Simulation summary

HSE06@PBE predicts that ordered W0.5Mo0.5SSe (space group P-6m2) (+3% biaxial strain parallel to (0001), zero out-of-plane strain) has a calculated band gap of 0.6 eV. Measurements on W0.5Mo0.5SSe (alloy, P63/mmc) find an optical gap of 1.74 eV (nanostructure, UV-Vis absorbance). GGA-PBEsol gives a sheet of Bi2BrICl4 (+1% biaxial strain in its plane) (remark: doubtful) an ionization potential of 7.3 eV. GFN1-xTB (tight binding) predicts that wurtzite InN (space group P6_3mc) (uniaxial strain ε = -1.5% along [0001]) has an energy relative to the unstrained cell of 1.228 meV/atom and a uniaxial stress, positive in tension of -1.504 GPa. PBE+D3(BJ) predicts that Si2CN4 (space group Aea2) (+1.2% biaxial strain in the (001) plane) has a mean electron mass of 1.01 electron masses. GGA-PBE gives PbSrTi2O6 (space group P4/mmm) (remark: doubtful) a mean electron mass of 0.65 electron masses. PW91 predicts that ordered Cd0.8Hg0.2S (space group P3m1) (P3m1 ordering, 10% unlike pairs) has a calculated smallest direct gap of 0.458 eV. r²SCAN+D3(BJ)+SOC predicts that ordered PtS0.5Se1.5 (space group P3m1) (remark: doubtful: it includes the strain energy of another functional's geometry) has an energy of formation of -0.4 eV per atom. PET-MAD-S 1.6 (machine-learned potential) predicts that BiTaSe4 (space group I4_1/a) has an energy of formation of -0.4 eV per atom.